Simulation summary

Task: estimate the r²SCAN result for Ta2CrMn2Co intermetallic [C2/m, No. 12] (remark: without LO-TO splitting).
Answer: highest optical phonon frequency at Γ 343 cm-1

Task: estimate the r²SCAN result for the cesium plutonium chloride Cs2PuCl6 [P-3m1, No. 164] (biaxial ε∥ = +0.8%, (11-20) plane) (remark: doubtful; without LO-TO splitting).
Answer: highest optical phonon frequency at Γ 402 cm-1

Q: What does r2SCAN+D3(BJ) give for ScSbSe3 [P21/m, No. 11] (+2% strain applied along the [100] axis) (remark: without LO-TO splitting)?
A: The highest optical phonon frequency at Γ is 269 cm-1.

Task: estimate the rVV10 result for 3R-WS2 (shear strain of +2.25% between the [11-20] and [0001] directions) (remark: without LO-TO splitting).
Answer: highest optical phonon frequency at Γ 412 cm-1
In experiments on WS2 (P63/mmc), the highest zone-centre phonon is 438 cm⁻¹ (at 300 K, by infrared reflectance, on a pressed pellet).

Task: estimate the LDA result for cubic CaSiO3 perovskite [Pm-3m] (-1% uniaxial strain along [001]) (remark: without LO-TO splitting).
Answer: highest optical phonon frequency at Γ 803 cm-1

Q: What does MACE-MPA-0 (machine-learned potential) give for AlTi5 intermetallic [P-6m2, No. 187] (under 10 GPa) (remark: without LO-TO splitting)?
A: The highest optical phonon frequency at Γ is 313 cm-1.

Task: estimate the SevenNet-l3i5 (machine-learned potential) result for the cesium potassium thallium hydride CsK2Tl2H5 [C2/m, No. 12] (remark: doubtful: it relaxed to a cell whose proportions differ from the given one's by over 8%; without LO-TO splitting).
Answer: highest optical phonon frequency at Γ 704 cm-1

Q: What does HSEsol give for Ta5V intermetallic [P4/mmm, No. 123] (remark: without LO-TO splitting)?
A: The highest optical phonon frequency at Γ is 217 cm-1.

Task: estimate the r²SCAN result for Au2HgSiS2Se2 [C2] (remark: without LO-TO splitting).
Answer: highest optical phonon frequency at Γ 485 cm-1

Task: estimate the PBEsol result for the magnesium platinum gallium silicide Mg4Pt2GaSi [P-6m2, No. 187] (remark: without LO-TO splitting).
Answer: highest optical phonon frequency at Γ 331 cm-1

Task: estimate the PET-MAD-S 1.6 (machine-learned potential) result for BaGa2 intermetallic [I41/amd, No. 141] (remark: without LO-TO splitting).
Answer: highest optical phonon frequency at Γ 173 cm-1

Task: estimate the HSE06 result for Sc2ZrN3 [Immm] (remark: without LO-TO splitting).
Answer: highest optical phonon frequency at Γ 564 cm-1